Simulation summary

| crystal | symmetry | case | theory | remark | result | measured |
|---|---|---|---|---|---|---|
| mercury(II) metavanadate | P-1 | (01-2) slab | r²SCAN+rVV10 | perhaps lowered by a distortion | surface energy 0.7 J/m² | - |
| Ba40MoGeBi14O16 | I4/mmm | - | r²SCAN+rVV10 | - | volume 34 Å³ per atom | - |
| Ca6FeCrN6 | P-6 | - | r2SCAN | - | volume 16 Å³ per atom | - |
| MgSc2NbN4 | Cmmm | dilute Cu solute | r2SCAN | - | heat of solution of Cu 1.53 eV; heat of solution of Cu at saturation 1.53 eV; change of volume by one atom of Cu 1.6 Å³; excess of the heat at saturation over that from the element 0.00 eV | - |
| manganese(IV) sulfate | P-3 | - | r²SCAN+U+rVV10 | - | exfoliation energy 14.7 meV/Å² | - |
| CaCo2Si2 | I4/mmm | (001) slab, another cut, no spin | r2SCAN | - | work function 1.9 eV | - |
| MgZn2TeSe2 | I-4m2 | - | r²SCAN+rVV10 | - | formation energy -0.9 eV per atom | - |
| GeSi8C9 | I-4m2 | - | r²SCAN+rVV10 | - | volume 10 Å³ per atom | - |
| Zn(N3)2 | C2 | (20-1) surface | r²SCAN+rVV10 | a learned potential puts a cut that couldn't be used 0.05 J/m² lower | semilocal electron affinity 2.97 eV; semilocal ionisation energy 6.83 eV | - |
| Cd3In3As2PSe3 | Cm | - | r2SCAN | - | magnetic moment 0.0 μB per atom | - |
| copper(I) sulfide | P-31c | - | r2SCAN | - | computed band gap 0.3 eV | Cu2S (phase not stated): band gap 1.2 eV |
| Ti9Au2Si2C6 | R-3m | - | r2SCAN | - | formation energy -0.9 eV per atom | - |
| ScHfVAl3 | R3m | (11-20) surface | r2SCAN | - | surface energy 1.8 J/m² | - |
| NaSiAsTe | Pca21 | (010) slab | r2SCAN | - | surface energy 0.1 J/m² | - |
| BaSi3O7 | Ama2 | - | r2SCAN | - | volume 15 Å³ per atom | - |
| YCI | C2/m | - | r²SCAN+rVV10 | - | formation energy -1.1 eV per atom | - |
| PbLa7GaAl7O24 | P1 | - | HSEsol | - | computed band gap with spin-orbit coupling 1.79 eV; density 7.05 g/cm³; energy above competing phases 34 meV/atom | - |
| Ag2HfTeO6 | P-31c | (0001) slab, on: cation | r2SCAN | - | adsorption energy of H2O on a metal or metalloid ion -0.60 eV; adsorption energy of NH3 on a metal or metalloid ion -0.83 eV; adsorption energy of H2O on a metal or metalloid ion less that of NH3 0.24 eV | - |
| LiGdCd10O8S4 | P1 | - | r2SCAN | - | density 5.98 g/cm³; energy above competing phases 143 meV/atom; cohesive energy 3.38 eV/atom | - |
| CoVO4 | Cc | - | r²SCAN+U | - | energy of a vacancy of O in a face 0.44 eV | - |
| Sm12ScPd11AgSn11 | Amm2 | interstitial H | r2SCAN | - | binding energy of one added H atom 0.79 eV; volume that one added H atom takes up 1.2 Å³ | - |
| Ba3Ir4Ge16 | I4/mmm | (116) slab | r²SCAN+rVV10 | - | work function 4.1 eV | - |
| Y3AgF10 | Fm-3m | (111) slab | r2SCAN | - | length of the adsorbed CO's bond 1.125 Å | - |
| AgCu3In4Te8 | P1 | - | HSE06 | - | computed band gap 1.0 eV | - |
| BaSiC3 | P6/mmm | - | r2SCAN | - | density 4.10 g/cm³; energy above competing phases 19 meV/atom; cohesive energy 6.15 eV/atom; states at Fermi level 0.31 per eV per atom | - |
| LaYMgTeSe3 | Pnma | - | r2SCAN | - | formation energy -1.9 eV per atom | - |
| SrCaLaBiO6 | Pc | - | r2SCAN | - | formation energy -2.7 eV per atom | - |
| cadmium sulfide | P42/mnm | - | G0W0 from r²SCAN (with r²SCAN's spin-orbit coupling added) | - | computed least direct gap by G0W0 with spin-orbit coupling 2.54 eV; computed excess of the least direct gap over the band gap by G0W0 with spin-orbit coupling 0.00 eV | - |
| Bi3ScS6 | P21/c | - | DD-r²SCANH with spin-orbit coupling | - | excess of the least direct gap over the band gap by DD-r2SCANH 0.20 eV | - |
| BiBAsO3(BO3) | P213 | - | r2SCAN | - | electronic permittivity by r2SCAN 3.71 | - |
| WMoSe4 | Pm | - | HSE06 | - | computed least direct gap 1.82 eV | WMoSe4 (alloy, P63/mmc): smallest direct gap 1.6 eV (80 K, reflectance) |
| Ti2PSe2 | R-3m | - | PBEsol | - | volume 18 Å³ per atom | - |